DFT-PBEsol run on gold in I4/mmm, No. 139 finished: volume = 17.4 Å³/atom [expt.: Au (Fm-3m): volume 16.88 Å³/atom (293 K, diffraction)]
DFT-PBEsol run on GaB₄As₅ in Imm2, No. 44, P = 0.5 GPa finished: volume = 15.1 Å³/atom
DFT-PBE run on LiAgClBr in P4/mmm finished: volume = 21.9 Å³/atom
DFT-PBE run on Sc₂InGa₃N₆ in Cm, No. 8 finished: volume = 11.5 Å³/atom
DFT-PBE run on KTiS₂ in R3̄m, No. 166, under biaxial strain of -3% in the (112̄0) plane finished: volume = 20.2 Å³/atom
MACE-MPA-0+D3(BJ) (machine-learned potential) run on trigonal Te in P3121, +2% uniaxial strain along [11-20] (remark: doubtful: it relaxed to a cell whose proportions differ from the given one's by over 8%) finished: volume = 30.9 Å³/atom [expt.: unstrained Te (P3121): volume 33.94 Å³/atom (diffraction)]
DFT-r2SCAN run on FeSi-type RuSi in P213, at 6 GPa finished: volume = 12.7 Å³/atom
DFT-PBE run on LiFeP2O7 in P21, -3% uniaxial strain along [001] (remark: not the ground state) finished: volume = 12.2 Å³/atom [expt.: unstrained LiFeP2O7 (P21): volume 11.51 Å³/atom (diffraction)]
RPBE run on Ta₃SbO₁₀ in Pmm2, No. 25 finished: volume = 14.5 Å³/atom
PET-OMAD-S (machine-learned potential) run on Ca₅Ga₂As₆ in Pbam, No. 55, under biaxial strain of -2.4% in the (100) plane finished: volume = 22.4 Å³/atom [expt.: unstrained Ca5Ga2As6 (Pbam): volume 23.90 Å³/atom (diffraction)]
SevenNet-l3i5 (machine-learned potential) run on VRuO₃ in R3c, No. 161 (remark: doubtful: it relaxed to a cell whose proportions differ from the given one's by over 8%) finished: volume = 10.5 Å³/atom
DFT-PBEsol run on Au₄AgIn₂Sn in Pmm2, No. 25, -2.25% uniaxial deformation along [100] finished: volume = 19.8 Å³/atom
optB88-vdW run on hafnium ditelluride in P6₃mc, No. 186 finished: volume = 32.2 Å³/atom
DFT-r2SCAN run on Co₃ZnC in Pm3̄m, No. 221 (remark: doubtful) finished: volume = 10.7 Å³/atom
MACE-MPA-0 (machine-learned potential) run on FeCoPt₂ in R3m, No. 160 finished: volume = 13.9 Å³/atom
DFT-PBEsol run on CoPt₂NiSi₂ in R3m, No. 160, P = 5 GPa finished: volume = 13.1 Å³/atom